We ran PBEsol on Y2GeO5 [Cmc21] (on the lattice of Bi2GeO5) (remark: without LO-TO splitting) and found that its highest phonon wavenumber at q = 0 (without LO–TO splitting) is 762 cm^-1. When monoclinic MgCdVO₄ [Cm, #8] is calculated with HSE06, the average distance d_avg from Mg to the 5 nearest atoms is 2.040 Å and the average distance d_avg from Cd to the 5 nearest atoms is 2.270 Å. We ran PBEsol+DMFT on Mn₃ZnN antiperovskite and found that its largest persistent d-electron local moment in the paramagnet is 3.057 Bohr magnetons and its largest instantaneous d-shell magnetic moment is 3.329 Bohr magnetons. When tetragonal NbIn₂ [P4/mmm, #123] is calculated with r2SCAN+D3(BJ), the mean density of states in a window of roughly ±0.2 eV centred on EF is 0.326 states/eV per atom, the mean Fermi velocity ⟨vF⟩ is 6.416 10⁵ m/s, the intraband plasma frequency ωp (isotropic average) is 4.276 eV, the intraband plasma frequency ωp (E ∥ ab) is 5.063 eV, the intraband plasma energy for polarisation parallel to the c axis is 1.893 eV and the directionally averaged resistivity–mean free path product is 19.34 10⁻¹⁶ Ω m². When monoclinic BaMg₂As₂ [C2/m, #12] is calculated with PET-OMAD-S (machine-learned potential), the volume is 26.5 Å^3/atom. When Al2O3 [P63/mmc] (on the lattice of Ga2O3) is calculated with HSE06, the computed Eg (direct) is 5.035 eV. In experiments on unstrained Al2O3 (α, R-3c), the band gap is 8.8 eV (300 K). We ran r2SCAN+rVV10 on AlCo6P4 [P-6m2] and found that its enthalpy of formation is -0.49 eV/atom. We ran r2SCAN on gamma-TaNO ([001] axis strained by -4.5%, remaining dimensions unchanged) (remark: without LO-TO splitting) and found that its highest phonon wavenumber at q = 0 (without LO–TO splitting) is 1019 cm^-1. Experimentally, unstrained TaNO (P21/c) has a highest zone-centre phonon of 835 cm⁻¹ (powder, Raman at ambient conditions). When orthorhombic MgCd₂Se₂Te [Imm2, #44] is calculated with TM (remark: doubtful: it includes the strain energy of another functional's geometry), the enthalpy of formation is -0.65 eV/atom. When Be2CdHgSe4 [I-4] is calculated with SOGGA11-X, the computed Eg (direct) is 3.960 eV. We ran r2SCAN on tetragonal Cs₂HgGeSe₄ [I4̄2m, #121] and found that its enthalpy of formation is -0.84 eV/atom. We ran r2SCAN+rVV10 on monoclinic AlB₂N₃ [Cm, #8] (at 16 gigapascals) and found that its volume is 7.9 Å^3/atom. When orthorhombic Fe₃NiCo₂ [Cmmm, #65] (in the unit cell of Fe₃PtCo₂) is calculated with PET-OMat-S (machine-learned potential), the lowest ω_opt(Γ) (< 0 if imaginary) is 125.5 cm^-1. When hexagonal NaAgS [P6₃/mmc, #194] is calculated with r2SCAN0, the computed bandgap energy is 1.93 eV. When monoclinic TaNbV₃ [Cm, #8] is calculated with r2SCAN, the shortest Nb nearest-neighbour distance is 2.656 Å and the longest center-to-vertex distance in the Nb coordination polyhedron is 3.246 Å. When monoclinic Ga₂Al₃S₈ [C2/m, #12] is calculated with PBEsol, the volume is 18.3 Å^3/atom. When tetragonal ThSiSe [I4/mmm, #139] ([110], [001] shear strain component = +3%) is calculated with PET-MAD-S 1.6 (machine-learned potential) (remark: without LO-TO splitting), the highest phonon wavenumber at q = 0 (without LO–TO splitting) is 287 cm^-1. We ran LDA on orthorhombic WMoGe₄ [Cmmm, #65] and found that its volume is 14.7 Å^3/atom. When orthorhombic Ta₃W₆NbMo₂ [Immm, #71] is calculated with HSEsol, the computed bandgap energy is 0.00 eV. When tetragonal ZrPd₂Au [I4/mmm, #139] is calculated with r2SCAN, the lowest ω_opt(Γ) (< 0 if imaginary) is 119.3 cm^-1. When calcite-type gallium borate (uniaxial strain ∥ [0001]: -1.6%) is calculated with PET-MAD-S 1.6 (machine-learned potential), the lattice thermal conductivity at 300 K, averaged over x, y and z is 17.74 W/(m K), the lattice thermal conductivity perpendicular to the c axis at 300 K is 16.87 W/(m K), the phonon thermal conductivity along the c-axis at 300 K is 19.49 W/(m K) and the mean κ_lat of the monoisotopic crystal at T = 300 K is 18.10 W/(m K). We ran PBEsol on tetragonal TaNbIn [I4mm, #107] and found that its bulk resistivity × MFP, basal plane is 9.457 10⁻¹⁶ Ω m², its (ρλ)_c is 37.71 10⁻¹⁶ Ω m², its Poisson's ratio (Voigt–Reuss–Hill average) is 0.285, its polycrystalline longitudinal sound velocity is 4.700 km s⁻¹, its transverse sound velocity vt of the polycrystalline aggregate is 2.579 km s⁻¹ and its Debye temperature from elastic wave velocities is 321.9 K. When tetragonal Ni₂PtMn [P4/mmm, #123] (in the unit cell of Ni₂PtPd) is calculated with optB88-vdW, the total magnetic moment per atom is 1.24 μB/atom. When trigonal Cd₃HgZn₂Se₆ [P3m1, #156] is calculated with PET-OMat-S (machine-learned potential), the lowest ω_opt(Γ) (< 0 if imaginary) is 21.10 cm^-1, the lattice thermal conductivity at 300 K, averaged over x, y and z is 1.907 W/(m K), the lattice thermal conductivity perpendicular to the c axis at 300 K is 2.111 W/(m K), the phonon thermal conductivity along the c-axis at 300 K is 1.500 W/(m K) and the mean κ_lat of the monoisotopic crystal at T = 300 K is 1.931 W/(m K).